Mo4Ru2NiAl9 (P4mm), on the lattice of Ti4Ru2NiAl9
functional: revTPSS
theoretical E_gap: 0.0 eV

Te4 Zr5 (I4/m), biaxial ε∥ = -4.5%, (001) plane
functional: r2SCAN meta-GGA
strain perpendicular to the (001) plane: 3.822 %

Ir1 Mn1 Rh1 V1 (Pmmm), biaxial ε∥ = +4.5%, (001) plane
functional: optB88-vdW
remark: doubtful
magnetic moment per atom: 0.4 Bohr magnetons per atom

Au1 Ga4 Pt3 Sr2 (P-4m2)
functional: DFT (PBEsol)
remark: doubtful
electronic density of states near the Fermi level (within about 0.2 eV): 0.509 states/eV per atom

Co4 Cu3 Ni5 (Pmm2), P = 15 GPa
functional: EAM (force field)
V/N: 10 Å³ per atom

Ba4Hf3O10 (I4/mmm)
functional: HSE06 hybrid DFT
theoretical lowest direct band-gap energy E_dir: 5.317 eV

As2 In3 P1 (I-4m2)
functional: MN15
theoretical lowest direct band-gap energy E_dir: 1.599 eV
observed: As2 In3 P1 (alloy, F-43m): band gap 0.7 eV (0 K, transmission edge and photoluminescence)

ScMnAsO (P4/nmm), spins up-up-down-down
functional: r2SCAN meta-GGA
maximum spin magnetic moment on a single atom: 2.829 μB

ZrTiIr6 (Fm-3m)
functional: TM
V/N: 15 Å³ per atom

Co1 K1 O2 (R-3m)
functional: DFT (PBEsol)
density ρ: 4.970 g/cm3
mean nearest-neighbour (NN) spacing: 2.103 angstrom
lattice constant a: 2.967 angstrom
c: 17.09 angstrom
mean bond length between the K site and its 6 nearest neighbours: 2.580 angstrom
observed: Co1 K1 O2 (tetragonal, P4/nmm): density 3.65 g/cm³ (powder, directly measured, not X-ray density)

C16H4Br4N4 (P-1), (100)-plane biaxial strain: +3.6%, cell clamped out of plane
functional: rVV10
remark: doubtful
directional harmonic mean hole mass ⟨1/mh*⟩⁻¹: 1.522 m₀

Co1 Fe4 Nb1 (F-43m)
functional: GAM
electronic density of states near the Fermi level (within about 0.2 eV): 1.324 states/eV per atom
spin polarisation near the Fermi level: -60.24 %
maximum spin magnetic moment on a single atom: 2.542 μB

PS2 (P-3m1)
functional: DFT-LDA
V/N: 17 Å³ per atom

Cr1 Fe1 Ru2 Ta2 (C2/m), +4.5% axial strain in the [100] direction
functional: r2SCAN+SOC
remark: doubtful
electronic density of states near the Fermi level (within about 0.2 eV): 1.048 states/eV per atom
maximum spin magnetic moment on a single atom: 2.538 μB
maximum magnitude of the site-projected orbital moment: 0.081 μB

Al1 B5 N6 (P3m1), biaxial ε∥ = -1.2%, (10-10) plane
functional: r2SCAN meta-GGA
c: 12.99 angstrom
density ρ: 3.514 g/cm3
mean nearest-neighbour (NN) spacing: 1.560 angstrom
smallest first-neighbour distance of nitrogen: 1.513 angstrom
longest N–neighbour distance in the first coordination sphere: 1.622 angstrom
strain perpendicular to the (10-10) plane: 0.367 %

C1 Co1 Fe2 Y1 (P4/mmm)
functional: HSE06 hybrid DFT
theoretical E_gap: 0.0 eV

O1 P1 U1 (P4/nmm)
functional: DFT (PBEsol)
modulus of rigidity (Hill average): 88.90 GPa
E_Hill: 226.4 GPa
elastic constant C11: 240.5 GPa
elastic constant C12: 156.5 GPa
elastic constant C13: 94.44 GPa
elastic constant C33: 329.9 GPa

Br5 Cs2 Hf1 I1 (I4mm), biaxial ε∥ = -2%, (110) plane
functional: HSE06 hybrid DFT
remark: doubtful
electron effective mass: 1.50 m₀

ZrAuGa (P63/mmc)
functional: HSE06 hybrid DFT
lowest optical phonon frequency at Γ (imaginary shown as negative): -74.75 cm^-1

Ga2 In5 P1 Sb6 (R3m), biaxial ε∥ = +1%, (0001) plane
functional: vdW-DF2
strain energy: 1.437 meV per atom
⟨σ∥⟩ (tension positive): 0.632 GPa

H1 Na1 Se1 Zn1 (R-3m)
functional: HSE06 hybrid DFT
lattice constant a: 3.976 angstrom
c: 32.75 angstrom
density ρ: 3.741 g/cm3
mean nearest-neighbour (NN) spacing: 2.124 angstrom

HfTiGe2O8 (C2/m)
functional: HSE06 hybrid DFT
theoretical lowest direct band-gap energy E_dir: 3.143 eV

MnCN2 (P63/mmc)
functional: HISS
remark: not the ground state
theoretical E_gap: 3.4 eV
observed: MnCN2 (R-3m): band gap 3.4 eV (powder, 295 K, N K-edge X-ray emission and absorption)

Mn4 Ni1 Ta5 (P4/mmm)
functional: MACE-MPA-0 (machine-learned potential)
lowest optical phonon frequency at Γ (imaginary shown as negative): 49.18 cm^-1